At the MS2 level, Pt$_3$CuAl$_4$ (R3, #146) (remark: doubtful: the average over energy may be far from the value at the Fermi level itself, and can even change the other way) shows an average DOS within approximately ±0.4 eV of the Fermi level of 0.209 states/eV per atom.
As measured, Ga0.5In0.5P (alloy, F-43m) has a band gap of 1.9 eV (298 K, direct, disordered, lattice-matched to GaAs, spectroscopic ellipsometry). At the HSE06 hybrid DFT level, InGaP$_2$ (Cm, #8) shows a computed maximum bandgap in the neighbourhood of the Fermi energy of 1.995 eV and a computed highest occupied to lowest unoccupied eigenvalue gap of 1.995 eV.
According to r2SCAN meta-GGA, KCdSb (P4/nmm, #129) has an atomic volume of 32 A^3/atom.
At the rVV10 level, scandium-site zinc (Zn$_\text{Sc}$) in Ge$_2$Sc$_2$Te$_5$ (P$\bar{3}$m1, #164) (1 of 8 replaced) shows an a of 4.228 Å, a unit-cell parameter c of 17.32 Å, an average distance from the dopant site to its 6 nearest neighbors of 3.306 Å and a change in average atomic volume of 0.134 %.
In experiments on SnS (Pnma), the ionisation energy is 4.71 eV (single crystal, 300 K, XPS). According to DFT-LDA, the (010) α-stannous sulfide surface (Pnma, #62) (6.0 Å thick film) (remark: doubtful) has an ionisation energy of 5.0 eV.
At the HSE03 level, Ge substituting for In (next to 1 Ga and 3 S) in In3GaSe2S2 (P3m1) (8.33% Ge) shows a computed maximum bandgap in the neighbourhood of the Fermi energy of 0.526 eV and a computed highest occupied to lowest unoccupied eigenvalue gap of 0.000 eV.
At the optB88-vdW level, a nanosheet of Sb$_2$Te$_3$ (diantimony tritelluride) (R$\bar{3}$m, #166) (layer count 2) shows a conduction band minimum below the vacuum level of 4.5 eV.
According to DFT (PBE), the (001) body-centered cubic molybdenum surface (12.6 Å thick film) has an average DOS within approximately ±0.2 eV of the Fermi level of 0.858 states/eV per atom.
At the HSE06@PBE level, In$_3$GaAl$_2$N$_6$ (P3m1, #156) shows a computed maximum bandgap in the neighbourhood of the Fermi energy of 1.678 eV and a computed highest occupied to lowest unoccupied eigenvalue gap of 1.678 eV.
According to MACE-MPA-0 (machine-learned potential), Li$_4$TaBiNb$_2$O$_{12}$ (R3, #146) has an atomic volume of 11 A^3/atom.
At the DFT (PBEsol) level, millerite (nickel sulphide) (R3m, #160) shows an average DOS within approximately ±0.4 eV of the Fermi level of 0.512 states/eV per atom.
At the DFT (PBEsol) level, nitrogen-site carbon (C$_\text{N}$) (next to 4 Ga) in InGa$_2$N$_3$ (P6$_3$mc, #186) (16.7% C substitution) shows an a of 3.292 Å, a unit-cell parameter c of 16.48 Å, an average distance from the dopant site to its 4 nearest neighbors of 2.029 Å and a change in average atomic volume of 1.537 %.
At the DFT (PBE) level, the (11$\bar{2}$0) NiPd surface (R$\bar{3}$m, #166) (7.9 Å thick film) shows an E$_{vac}$ − E$_F$ of 4.7 eV.
At the AM05 level, a neutral vacancy on the cadmium sublattice (V$_\text{Cd}$) (next to 4 S) in Cd$_4$S$_3$Se (Pmm2, #25) (32 atoms per supercell, pure elements as reference) (remark: doubtful: it includes the strain energy of another functional's geometry) shows a formation energy of 4.0 eV.
At the DFT (PBE) level, a neutral vacancy on the nitrogen sublattice (V$_\text{N}$) (next to 2 Hf, 1 Nb and 3 Ti) in HfTi$_2$Nb$_2$N$_5$ (C2/m, #12) (30 atoms per supercell, pure elements as reference) (remark: doubtful: it includes the strain energy of another functional's geometry) shows a formation energy of 2.8 eV.
In experiments on Al2O3 (phase not stated), the mean surface energy is 0.905 J/m² (face). According to PET-OMAD-S (machine-learned potential), the (100) surface of theta-Al2O3 (C2/m) (17.4 Å film) has a surface energy of 0.7 J/m².
According to DFT (PBE), the (11-20) surface of Sn4C3Ge (R3m) (5.7 Å film) has a surface energy of 0.3 J/m².
According to DFT (PBE), the (11$\bar{2}$0) AuCrO$_2$ surface (R$\bar{3}$m, #166) (7.6 Å thick film) has a nearest-neighbor distance averaged over all atoms of 1.986 Å, a slab thickness between the outermost nuclei of 5.965 Å and a closest atom–atom distance of 1.908 Å.
At the DFT (PBEsol) level, the (0001) β-tritin tetranitride surface (P6$_3$/m, #176) (6.9 Å thick film) shows a surface energy of 1.4 J/m².
At the MS2 level, a neutral phosphorus antisite on the chlorine site (P$_\text{Cl}$) in Ba$_2$PCl (R$\bar{3}$m, #166) (28 atoms per supercell) shows a total magnetic moment per cell of 2 μ_B and a max. atomic spin moment m$_s$ of 0.232 μ_B.
At the DFT (PBEsol) level, a neutral Cd vacancy (site 4 of 4) in Cd4MnS5 (Cm) (30-atom cell) (remark: doubtful: the moment doesn't fit the electron count, so bands are partly filled on this k-mesh) shows a total magnetic moment per cell of 13.45 μ_B and a max. atomic spin moment m$_s$ of 3.970 μ_B.
In experiments on bulk Ga2O3 (α, corundum, R-3c), the band gap is 5.1 eV. According to r2SCAN meta-GGA, the (0001) surface of alpha-Ga2O3 (R-3c) (9.0 Å film) has a computed band gap of 3.5 eV.
According to r2SCAN meta-GGA, TaNb$_2$N$_3$ (Amm2, #38) has an average DOS within approximately ±0.4 eV of the Fermi level of 0.104 states/eV per atom.
At the DFT (PBEsol) level, the (010) monoclinic hafnium(IV) oxide surface (10.3 Å thick film) shows an ionisation energy of 3.5 eV.
At the PET-OMAD-S (machine-learned potential) level, a neutral vacancy on the nitrogen sublattice (V$_\text{N}$) in TaNbN$_2$ (Amm2, #38) ((11$\bar{2}$0) biaxial strain ε = +3%, 32-atom cell, relative to the pure elements) shows a formation energy of 2.6 eV.
In the lab, Al0.5Ga1.5O3 (alloy, monoclinic beta, C2/m) shows a band gap of 5.15 eV (film, XPS energy loss onset). At the r2SCAN meta-GGA level, Ga$_3$AlO$_6$ (R3, #146) shows a computed maximum bandgap in the neighbourhood of the Fermi energy of 4.214 eV and a computed highest occupied to lowest unoccupied eigenvalue gap of 4.214 eV.
According to DFT (PBEsol), the (010) surface of Al2Se3 (Cc) (6.7 Å film) has a surface energy of 0.1 J/m².
At the DFT (PBEsol) level, a neutral Zr-on-Hf antisite (next to 5 S and 1 Se) in a sheet of Hf2ZrS3Se3 (27-atom cell, from the pure elements) shows a formation energy of 0.1 eV.
According to r2SCAN meta-GGA, a neutral vacancy on the aluminum sublattice (V$_\text{Al}$) (site 1 of 3) in InGa$_2$Al$_3$N$_6$ (Cm, #8) (36 atoms per supercell, pure elements as reference) has a formation energy of 9.4 eV.
As measured, NiSi (Pnma) has a work function of 4.82 eV. At the DFT (PBE) level, the (100) orthorhombic nickel monosilicide surface (Pnma, #62) (10.4 Å thick film) shows an E$_{vac}$ − E$_F$ of 4.8 eV.
At the DFT (PBEsol) level, LiBiO$_3$ (lithium bismuthate) (R$\bar{3}$c, #167) shows an a of 5.405 Å, a unit-cell parameter c of 14.22 Å, a mass per unit volume of 7.308 g/cm^3, a nearest-neighbor distance averaged over all atoms of 1.952 Å and a mean separation ⟨d⟩ between lithium and its 3 closest neighbors of 1.912 Å.
According to PBE+D3(BJ), a nanosheet of GeAsSe (Pnna, #52) (1L nanosheet) has a cleavage energy of 0.4 J/m².